Simulation summary

Ga2 In1 P3 (space group No. 156) by PET-OMAD-S (machine-learned potential) => mean atomic volume 21.9 Å3/atom
Ba1 Ca1 Mo1 O8 W1 (space group No. 82) by BLYP => mean atomic volume 16.0 Å3/atom
FePt2Ni5 (space group P4/mmm), -0.75% biaxial strain in the (001) plane by PBEsol => mean atomic volume 11.7 Å3/atom
In3As2Sb (space group P3m1), +1.5% uniaxial strain along [11-20] by PBEsol => mean atomic volume 30.5 Å3/atom
Ge2 Ni1 Pt1 (space group No. 14), -3.6% axial strain in the [001] direction by r²SCAN => mean atomic volume 14.7 Å3/atom
Zn4S3O (space group Cm) by MACE-MPA-0 (machine-learned potential) => mean atomic volume 18.0 Å3/atom
rock-salt ScN, -1.2% axial strain in the [110] direction by PET-OMat-S (machine-learned potential) => mean atomic volume 11.4 Å3/atom; vs expt.: unstrained ScN (Fm-3m): volume = 11.46 Å³/atom (diffraction)
matlockite-type BaFCl (space group No. 129) by PET-OMat-S (machine-learned potential) => mean atomic volume 24.3 Å3/atom; vs expt.: volume = 23.25 Å³/atom (diffraction)
cattierite (CoS2), 1.5 GPa by PBEsol => mean atomic volume 13.0 Å3/atom; vs expt.: CoS2 (Pa-3) at ambient pressure: volume = 14.16 Å³/atom (295 K, diffraction)
Al1 Ga1 Mg14 (space group No. 38) by PBEsol => mean atomic volume 21.5 Å3/atom
Fe1 P1 S3 (space group No. 12), ε_biax = +2.4% in the (001) plane by optB88-vdW (remark: not the ground state) => mean atomic volume 20.3 Å3/atom; vs expt.: unstrained Fe1 P1 S3 (C2/m): volume = 19.57 Å³/atom (diffraction)
RbSnBr3 (space group Pm-3m), at 2 GPa by PET-OMat-S (machine-learned potential) => mean atomic volume 37.2 Å3/atom
Ge3 Si7 (space group No. 160), ε_biax = -1.6% in the (010) plane by GFN1-xTB (tight binding) => mean atomic volume 22.1 Å3/atom
Au1 In4 (space group No. 12), +1.6% axial strain in the [010] direction by PET-OMat-S (machine-learned potential) => mean atomic volume 26.3 Å3/atom
C5 Ta3 Ti2 (space group No. 12) by PBEsol => mean atomic volume 10.6 Å3/atom
Nb1 O6 Sn2 Ti1 (space group No. 123) by PBE => mean atomic volume 12.9 Å3/atom
CrSi2 (space group P6422), -2.25% biaxial strain in the (0001) plane by r²SCAN => mean atomic volume 11.2 Å3/atom; vs expt.: unstrained CrSi2 (P6422): volume = 12.02 Å³/atom (diffraction)
MgZnAsCl (space group P3m1), at 4.5 GPa by PBEsol => mean atomic volume 21.4 Å3/atom
S1 Te2 Zn3 (space group No. 21) by Stillinger-Weber (force field) => mean atomic volume 25.5 Å3/atom
Sc4GeO8 (space group C2/m) by r²SCAN => mean atomic volume 12.0 Å3/atom
Cd1 Cl6 Cs2 Hg1 (space group No. 225) by PET-MAD-S 1.6 (machine-learned potential) => mean atomic volume 29.7 Å3/atom
Ga8 Sc1 Ta1 Ti4 (space group No. 12) by PBE => mean atomic volume 16.6 Å3/atom
Sc3InAl2N6 (space group C2) by LDA => mean atomic volume 10.2 Å3/atom
I1 In4 S1 Se2 (space group No. 8), 2 GPa by LDA => mean atomic volume 25.4 Å3/atom